(11-20) rhombohedral NbBiLi2O6 surface [#148], slab thickness = 7.9 Å | BLYP | electron affinity 5.9 eV
anhydrite (anhydrous calcium sulfate), (001) surface plane, slab thickness = 10.5 Å | PBEsol | electron affinity 1.6 eV
(001) rock salt calcium monotelluride surface, slab thickness = 15.7 Å | PBEsol | electron affinity 3.1 eV; vs observed: CaTe (Fm-3m): electron affinity 3.53 eV (temperature dependence of conductivity and thermionic emission)
(001) rock salt lithium chloride surface, slab thickness = 10.2 Å | PBEsol | electron affinity 1.2 eV
ordered Cd0.5Zn0.5Te, (110)-cut slab, ≈9 Å thick, Te → Se substitution at the outermost Te sites | HSE06@PBE | electron affinity 3.9 eV
orthorhombic germanium(II) sulfide, 2D sheet, 4-layer | LDA | electron affinity 3.9 eV; vs observed: GeS (Pnma): electron affinity 4.11 eV (photoemission ionisation energy minus band gap)
monoclinic ordered BiSbSe1.5Te1.5 [#8], 2D sheet, 1 monolayer | HSE06@PBE (remark: doubtful) | electron affinity 4.5 eV
Ga2TeSe [R3m], sheet, 1 layer | optB88-vdW (remark: doubtful) | electron affinity 4.0 eV
molybdomenite (lead(II) selenite), (001) surface plane, slab thickness = 12.8 Å | HSE06@PBE | electron affinity 2.3 eV
α-quartz SiO2 [P3221], (0001) surface, 7.4 Å film | HSE06@PBE | electron affinity 4.4 eV; vs observed: SiO2 (phase not stated): electron affinity 0.9 eV
(11-20) rhombohedral ordered Mg0.5Zn0.5O surface [#166], slab thickness = 6.0 Å | PW91 | electron affinity 3.5 eV
(010) orthorhombic HfSnS3 surface [#62], slab thickness = 3.7 Å | HSE06@PBE | electron affinity 3.7 eV
BaSrBiCl [P4/mmm], (110) surface, 6.6 Å film | r2SCAN | electron affinity 2.4 eV
(10-10) trigonal In5AlN6 surface [#157], slab thickness = 5.3 Å | HSE06@PBE | electron affinity 4.6 eV
monoclinic NiCdCl4 [#12], 2D sheet, 1 monolayer | HSEsol | electron affinity 4.4 eV
(110) zinc blende aluminum monophosphide surface, slab thickness = 3.8 Å | LDA | electron affinity 4.0 eV
MgTiO3 [C2/m], (001) surface, 19.1 Å film | PBE | electron affinity 3.7 eV
(11-20) rhombohedral Ca2PI surface [#166], slab thickness = 4.3 Å | AM05 | electron affinity 1.4 eV
CdZnSSe [P3m1], (11-20) surface, 6.1 Å film | PBE | electron affinity 3.9 eV
rhombohedral indium gallium zinc oxide (InGaZnO4) [#160], (11-20) surface plane, slab thickness = 5.0 Å | PBE+D3 | electron affinity 4.7 eV
rhombohedral yttrium(III) oxide (Y2O3) [#167], (0001) surface plane, slab thickness = 7.5 Å | PBE0@PBE | electron affinity 0.8 eV; vs observed: Y2O3 (Ia-3): electron affinity 1.84 eV
(11-20) rhombohedral ordered ZnSe0.5Te0.5 surface [#160], slab thickness = 8.3 Å | PBEsol | electron affinity 3.7 eV
rhombohedral AsSbSeTe2 [#160], 2D sheet, 1 monolayer | HSE06@PBE | electron affinity 3.9 eV
CuPt-ordered GaAlAs2 [R3m], (11-20) surface, 4.0 Å film | PBE | electron affinity 3.7 eV